crystal & space group & system & theory & remark & result & observed \\
\hline
ThPtSn & F-43m & - & r2SCAN & - & r2SCAN Boltzmann-transport lattice thermal conductivity κl along the best-conducting direction at 300 K 4.09 W/(m K) & - \\
ZnBeTe2 & I-42d & carriers: electrons & PBEsol, with HSE06's band energies & - & mobility of electrons along the most favourable axis, calculated with full matrix elements 250 cm2/V·s; basal-plane electron mobility (tetragonal, trigonal or hexagonal crystal) 250 cm2/V·s; mobility of electrons along the unique axis c of a uniaxial crystal 70 cm2/V·s; electron weighted mobility μw (mobility × DOS mass^(3/2)) 110 cm2/V·s; momentum relaxation time τm of electrons 42 fs; magnitude of the thermoelectric power α for electron doping of 10¹⁸ cm⁻³ within that model 400 μV/K & - \\
chalcopyrite Ga2AsP & - & temperature: 300 & r2SCAN & - & r2SCAN Boltzmann-transport lattice thermal conductivity κl along the best-conducting direction at 300 K 41.09 W/(m K); directionally averaged lattice thermal conductivity κl at 300 K for a monoisotopic composition (Peierls–Boltzmann equation, r2SCAN) 41.82 W/(m K); four-phonon scattering rate of heat-carrying phonons normalized to their total rate at 300 K (Boltzmann equation, r2SCAN functional) 8.8 %; phonon mean-free-path at a normalised accumulated thermal conductivity of 0.5 at 300 K (Peierls–Boltzmann equation, r²SCAN) 444.5 nm; lattice contribution to the thermal conductivity along a at 300 K (Boltzmann transport, r2SCAN functional) 41.09 W/(m K); lattice thermal conductivity along the b axis at 300 K (BTE, r2SCAN) 41.09 W/(m K) & GaP0.5As0.5 (alloy, F-43m): thermal conductivity 0.14 W/(cm K) (polycrystal, 273 K, Te-, Se- or Si-doped, n = 2-4e18 cm-3) \\
wurtzite CdTe & - & - & HSE06 & - & computed smallest direct band-gap energy Eg,dir 1.61 eV & CdTe (P63mc): band gap 1.47 eV (film, UV-Vis absorption) \\
GaAlO3 & R-3 & - & HSE06 & - & computed VBM–CBM gap 6.0 eV & GaAlO3 (alloy, R-3c): band gap 6.45 eV (film, XPS energy-loss onset) \\
Sr2YAg5S6 & C2/m & - & HSE06, with r2SCAN's spin-orbit correction & - & computed band gap energy Eg of the photodiode material 2.28 eV & - \\
Na2NdP5O15(110) slab & Cc & - & r2SCAN & may be polar & specific surface energy 0.9 J/m2 & - \\
Sr3(BO3)P & P6_3/mmc & - & r2SCAN & - & magnetization M 0.0 Bohr magnetons per atom & - \\
Sr4CdTl3(114) slab & I4/mmm & - & r2SCAN+rVV10 & - & specific surface energy 0.7 J/m2 & - \\
SmBi3S6 & P2_1/m & - & HSE06 & 4f levels left out & computed smallest direct band-gap energy Eg,dir 1.96 eV & - \\
U3P2S & P-3m1 & - & r2SCAN & - & atomic volume 23 Å^3/atom & - \\
NaZnAs & P4/nmm & - & rev-vdW-DF2 & - & mass density 4.44 g/cm^3; E_compound − E_competing phases -86 meV per atom & - \\
wurtzite-derived ZnSiN2 & - & temperature: 300, grain: 20 & Boltzmann equation in PBEsol & - & mean κL at 300 K (BTE, PBEsol) 52.83 W/(m K); phonon thermal conductivity κph in the direction where it is lowest, from the Boltzmann equation with the PBEsol functional at 300 K 47.55 W/(m K); κL,max/κL,min at 300 K from the PBEsol phonon BTE 1.26; PBEsol-BTE average phonon linewidth normalized by frequency at 300 K 0.73 %; fraction of lattice thermal conductivity due to wave-like tunneling at 300 K from the Boltzmann transport equation with PBEsol 0.37 %; mean phonon thermal conductivity κph at 300 K and 20 nm grain size from the Boltzmann transport equation with PBEsol force constants 4.62 W/(m K) & - \\
NdCoRuSi2 & I-4m2 & - & r2SCAN & - & electrical resistivity due to phonon scattering at 300 K along the least resistive direction 8.65 μΩ cm & - \\
La3AsS6 & Cmc2_1 & - & r2SCAN+rVV10 & - & formation energy from the elements -1.9 eV/atom & - \\
CaPd5 & P6/mmm & - & anisotropic Eliashberg theory in r2SCAN & - & superconducting transition temperature from anisotropic Eliashberg theory in r2SCAN, including any correction for spin-orbit coupling 0.5 K & - \\
AgMg2GaSe4 & I-42m & - & derived from AMSET without the carriers' screening of phonons (r2SCAN's bands fitted to HSE06's, with spin-orbit coupling), and from the phonons' Boltzmann equation (r2SCAN+rVV10) & - & peak n-type ZT at 900 K with the lattice thermal conductivity scaled from 300 K 0.51 & - \\
Pb2PtO6(211) slab & P4_2/mnm & - & r2SCAN & - & specific surface energy 1.1 J/m2 & - \\
La3YO & Pm-3m & - & r2SCAN+rVV10 & - & shear modulus G 31 GPa; Young's modulus 77 GPa & - \\
Zn2TiO4 & P4_322 & - & r2SCANh & without LO-TO splitting & maximum zone-center phonon frequency (no LO-TO splitting) 728 cm-1 & Zn2TiO4 (alloy, Fd-3m): highest zone-centre phonon 721 cm⁻¹ (295 K, polarized Raman) \\
NOBr & Pnma & - & optB86b-vdW & - & magnetization M 0.0 Bohr magnetons per atom & - \\
BiZrO4 & P-1 & - & harmonic phonons in HSE06 (as a correction to r2SCAN's) & - & ⟨ωph⟩ (HSE06) 329 cm-1; HSE06 zero-point energy 61.2 meV per atom; HSE06 frequency of the lowest cell-doubling zone-boundary mode (imaginary modes shown as negative) 37 cm-1; HSE06 phonon cutoff frequency ω_max 748 cm-1 & - \\
orthorhombic SiAs2 & - & - & r2SCAN+D4 & - & shear modulus G 17 GPa; Young's modulus 41 GPa & - \\
CuGaF6 & R-3 & - & r2SCAN+U & - & shear modulus G 50 GPa; Young's modulus 115 GPa & - \\
La2NiSi & Pmc21 & - & r2SCAN+rVV10 & - & shear modulus G 18 GPa; Young's modulus 50 GPa & - \\
Nb2MoO8 & P1 & - & r2SCANh, of the electrons alone, at long wavelengths & - & double refraction 0.172; index of refraction (n) 2.137 & - \\
Cs2SnP2 & Ibam & - & HSEsol & - & formation energy from the elements -0.4 eV/atom & - \\
Cs2BaBr4 & I-42d & - & r2SCAN+rVV10 & - & atomic volume 38 Å^3/atom & - \\
MoBe(130) slab & Cmcm & - & r2SCAN & - & vacuum work function 4.6 eV & - \\
Y5SnSe4 & I4/m & - & r2SCAN+rVV10 & - & magnetization M 0.0 Bohr magnetons per atom & - \\
Mn3OF5 & Cmmm & temperature: 300 & r2SCAN & - & four-phonon scattering rate of heat-carrying phonons normalized to their total rate at 300 K (Boltzmann equation, r2SCAN functional) 10.8 %; phonon mean-free-path at a normalised accumulated thermal conductivity of 0.5 at 300 K (Peierls–Boltzmann equation, r²SCAN) 13.1 nm & - \\
MnPd6Tl & I4mm & - & r2SCAN & - & shear modulus G 44 GPa; Young's modulus 120 GPa & - \\